When YSc2InC (space group P4/mmm, tetragonal) is calculated with HSE06 hybrid DFT, the electronic DOS in a window of about ±0.2 eV centered on the Fermi energy is 0.074 states/eV per atom.

We ran PET-MAD-S 1.6 (machine-learned potential) on SiGe (space group P-6m2) (-1.5% biaxial strain in the (10-10) plane) and found that its lowest optical phonon frequency at Γ (imaginary shown as negative) is 64.32 1/cm.

When Mn3FeAl4 (space group P4/mmm, tetragonal) (-1.5% [001] uniaxial strain) is calculated with MGGAC, the electronic DOS in a window of about ±0.2 eV centered on the Fermi energy is 0.617 states/eV per atom, the spin polarization around the Fermi energy is -41.32 % and the largest local spin magnetic moment μ_spin is 3.200 μ_B.

When LaGa2 (space group P6/mmm, hexagonal) (+2% [1-100] uniaxial strain) is calculated with DFT-LDA, the average volume per atom is 22.8 Å^3/atom. In the lab, unstrained LaGa2 (P6/mmm) shows a volume of 23.79 Å³/atom (diffraction).

We ran GGA-PBEsol on Au2In2Sb (space group P3m1, trigonal) (at 3 GPa) and found that its average volume per atom is 22.9 Å^3/atom.

We ran mBEEF on Hf3Cr2In3 (space group Immm, orthorhombic) (ferromagnetic order) and found that its net spin moment is 0.64 μ_B/atom.

We ran PET-OMat-S (machine-learned potential) on Pb4SnS2Se3 (space group R-3m, rhombohedral) and found that its bulk modulus B is 48 GPa.

When Mg6Zn4Se2TeS7 (space group Pm, monoclinic) is calculated with PET-OMat-S (machine-learned potential) (remark: without LO-TO splitting), the highest Γ-point phonon frequency is 385 1/cm.